Measurements on Mg0.5Zn0.5O (alloy) find a band gap of 4.5 eV (film, metastable solid solution). MgZnO2 (Cmmm) (+1.5% biaxial strain in the (001) plane, other dimensions held) was studied in PBEsol, where its theoretical band gap Eg equals 1.9 eV.
ZnNi₄La (Cmmm) was studied in HSE06, where its theoretical band gap Eg equals 0.0 eV.
Sr₂TeI₂ (P-3m1) (biaxial ε∥ = +1%, (0001) plane) was studied in HSE06+D3, where its theoretical band gap Eg equals 3.6 eV.
Within r2SCAN, SnZnCu₂S₂Se₂ (Fmm2) (remark: doubtful: the gap is so narrow that the bands may be crossed or inverted) is found to have a theoretical band gap Eg of 0.1 eV.
Zn₂PdLaCa (Imm2) was studied in HSEsol, where its theoretical band gap Eg equals 0.0 eV.
As measured, Zr3N4 (phase not stated) has a band gap of 2.2 eV (approximate value). Zr₃N₄ (R-3m) was studied in LDA, where its theoretical band gap Eg equals 1.0 eV.
Within HSE06, Rh5Ru (P4/mmm) is found to have a theoretical band gap Eg of 0.0 eV.
When GaSb (F-43m) is measured, the band gap is 0.81 eV (zincblende, 4 K). Within HSE06, GaSb is found to have a theoretical band gap Eg of 0.8 eV.
Within HSE06, TaAu3 (P63/mmc) (on the lattice of TaRh3) is found to have a theoretical band gap Eg of 0.0 eV.
In the lab, unstrained Ti2Sr3O7 (I4/mmm) shows a band gap of 3.44 eV (powder, 295 K, diffuse reflectance). Within HSE06, Ruddlesden–Popper Ti₂Sr₃O₇ (I4/mmm) (+2.25% shear deformation between [100] and [001]) is found to have a theoretical band gap Eg of 3.4 eV.
Within r2SCAN, ScTaO2 (R3m) (on the lattice of ScTaN2) is found to have a theoretical band gap Eg of 0.0 eV.
Within r2SCAN, IrRuGeSi (P4mm) is found to have a theoretical band gap Eg of 0.0 eV.
Within TPSS, ordered CsK₀.₅Rb₀.₅AgP (Pm) is found to have a theoretical band gap Eg of 1.2 eV.
HfCu₂P₂ (P-3m1) was studied in HSE12s, where its theoretical band gap Eg equals 0.0 eV.
Cd3ZnTe3S (Pmm2) was studied in DD-RSH-CAM+SOC, where its theoretical band gap Eg equals 1.4 eV.
Within DD-r2SCANH+SOC, BeAg2TiS4 (I-42m) is found to have a theoretical band gap Eg of 2.1 eV.
Within r2SCAN, GaInSe₃ (P6₃/mmc) is found to have a theoretical band gap Eg of 0.0 eV.
Within DD-r2SCANH, CaMg3C8 (Immm) is found to have a theoretical band gap Eg of 4.4 eV.
CaNi3Al2 (P6/mmm) was studied in GAM, where its theoretical band gap Eg equals 0.0 eV.
Au₃Sr₂Ge (R-3m) (biaxial ε∥ = -0.75%, (0001) plane) was studied in PBEsol, where its theoretical band gap Eg equals 0.0 eV.
In experiments on SrZn2P2 (P-3m1), the band gap is 1.7 eV (powder, diffuse reflectance). SrZn2P2 (P-3m1) was studied in rev-vdW-DF2, where its theoretical band gap Eg equals 0.7 eV.
V4I3Br5 (Cm) was studied in HSE06+D3(BJ) (remark: not the ground state), where its theoretical band gap Eg equals 3.6 eV.
Within r2SCAN, Be₂SrPAs (I4mm) is found to have a theoretical band gap Eg of 0.9 eV.
LuSbO4 (P21/c) was studied in PBEsol, where its theoretical band gap Eg equals 2.0 eV.
Within HLE16, Ca4BiSe2I (I4/mmm) is found to have a theoretical band gap Eg of 1.6 eV.
Within r2SCAN, Co2Ge2Si (P-3m1) is found to have a theoretical band gap Eg of 0.0 eV.
Zr₂TiS₂Se₄ (C2/m) (+2.25% biaxial strain parallel to (010), zero out-of-plane strain) was studied in HSE06+D3(BJ), where its theoretical band gap Eg equals 0.9 eV.
In experiments on MgMoO4 (C2/m), the optical gap is 4.97 eV (the energy at which the edge's Urbach tails converge, from 100 to 500 K, by optical absorption, on a single crystal). Within HSE06, wolframite-type MgMoO4 (P2/c) is found to have a theoretical band gap Eg of 3.9 eV.
ordered GaAlTe₀.₅Se₂.₅ (P1) was studied in HSE06, where its theoretical band gap Eg equals 2.5 eV.
Within WC, Na2ZnSiS2Se2 (Fmm2) (+2.4% biaxial strain in the (010) plane) is found to have a theoretical band gap Eg of 0.9 eV.
AlAcLi₂Se₃S (Cm) was studied in SCAN0, where its theoretical band gap Eg equals 4.1 eV.
As measured, unstrained CdSe (hexagonal, P63mc) has a band gap of 1.7 eV. Within B1WC, wurtzite CdSe (P6₃mc) (biaxial ε∥ = +1%, (10-10) plane) is found to have a theoretical band gap Eg of 1.4 eV.